Formula	Space group	System	experiment	Method	Remark	Result
ZrSSe	#11	-	-	MS-PBEl	doubtful: it includes the strain energy of another functional's geometry	E_f -1.47 eV atom⁻¹
CsAgSnCl6	#149	-	-	PET-MAD-S 1.6 (machine-learned potential)	-	E_f -1.33 eV atom⁻¹
Ba4Ra2As3I3	#2	-	-	DFT (PBEsol)	-	mean atomic volume 41.4 Å³ per atom
Ba2Al3NiGe4	C222	-	-	PET-OMat-S (machine-learned potential)	doubtful: the cell and its end members may not have kept one structure	energy of mixing ΔE_mix (reference states: BaAl2Ge2 and BaNi2Ge2, both in space group I4/mmm) 6.867 meV/atom
Co4Mn3Fe	#229	-	-	hybrid DFT (HSE06)	-	energy of mixing ΔE_mix (reference states: CoFe and CoMn, both in space group Pm-3m) -10.31 meV/atom; Voigt-Reuss-Hill Poisson ratio ν_VRH 0.318; longitudinal sound velocity v_l (polycrystalline) 4.476 km/s; transverse elastic wave velocity in the polycrystal 2.314 km/s; elastic Debye temperature θ_D 327.1 K
ordered In0.75Ga0.25Sb	#166	-	-	DFT (PBEsol)	-	mean atomic volume 26.4 Å³ per atom
Nb3Al5	#65	-	-	DFT (PBEsol)	without LO-TO splitting	top zone-centre optical mode 352 cm-1
Mn2RuAl2Ga	#107	-	-	optB88-vdW	doubtful: it includes the strain energy of another functional's geometry	E_f -0.27 eV atom⁻¹
cubic BAs	F-43m	-	volume 13.63 Å³/atom (diffraction)	GFN1-xTB (tight binding)	-	mean atomic volume 13.1 Å³ per atom
Sc2PN	#123	at a pressure of 3 GPa	-	rVV10	-	mean atomic volume 15.1 Å³ per atom
Hf3C2N	#164	-	-	DFT (PBEsol)	-	B_0 259 GPa
Sr2Pd2Ag	#71	-	-	DFT (PBEsol)	-	mean density of states in a window of roughly ±0.2 eV centred on E_F 0.336 states/eV per atom; G_Hill 24.35 GPa; isotropic Young's modulus in the Voigt–Reuss–Hill (VRH) scheme 64.67 GPa; Voigt-Reuss-Hill Poisson ratio ν_VRH 0.328; longitudinal sound velocity v_l (polycrystalline) 3.691 km/s; transverse elastic wave velocity in the polycrystal 1.868 km/s
Zn4S2SeTe	#6	uniaxially strained by -0.8% along [100]	-	DFT (PBEsol)	-	ΔE vs. the undeformed cell 0.481 meV/atom; uniaxial stress (tension positive) -0.873 GPa
Hg5SSe2Te2	#160	-	-	Stillinger-Weber (force field)	-	G_Hill 16.47 GPa; isotropic Young's modulus in the Voigt–Reuss–Hill (VRH) scheme 44.42 GPa; elastic modulus C11 71.07 GPa; elastic modulus C12 37.73 GPa; elastic modulus C13 36.03 GPa; elastic modulus C33 78.27 GPa
PtRh3Cu2Al6	#107	-	-	PET-OMAD-S (machine-learned potential)	-	E_f -0.78 eV atom⁻¹
LaAg2HgSi	#107	-	-	r2SCAN+SOC	-	mean atomic volume 21.8 Å³ per atom
TiAgSn	F-43m	on the lattice of ScAgSn	-	PBEsol+DMFT	-	largest local d moment surviving at long times in the paramagnet 0.777 μ_B; instantaneous d-shell moment (maximum over sites) 1.821 μ_B; quasiparticle mass enhancement 1.622
Si3GeSn2	#119	ε_biax = +3% in the (001) plane	-	DFT (r2SCAN)	-	a 4.267 Å; c lattice constant 17.18 Å; density 4.188 g/cm3; mean distance to the closest neighbouring atom 2.552 Å; shortest bond length from Sn to its first coordination sphere 2.606 Å; distance from tin to the furthest atom in its first coordination sphere 2.607 Å
ordered Zr0.5Ti0.5N	#164	-	-	DFT (r2SCAN)	-	electrical resistivity at 300 K 23.3 μΩ-cm
In2AlP2N	#8	-	-	PBE0	-	calculated direct band gap 1.556 eV
MgCd3S2Se2	#160	at a pressure of 4.5 GPa	-	DFT (PBEsol)	-	calculated direct band gap 0.923 eV
LiAlPb2O6	#146	-	-	hybrid DFT (HSE06)	-	calculated band gap 2.08 eV
ordered GaP0.8Sb0.2	#8	-	-	GFN1-xTB (tight binding)	without LO-TO splitting	top zone-centre optical mode 334 cm-1
TiRhAl2	#187	cell parameters taken from TiAgAl2	-	BEEF-vdW	-	frequency of the lowest Γ-point optical mode (negative values denote imaginary frequencies) 102.1 cm-1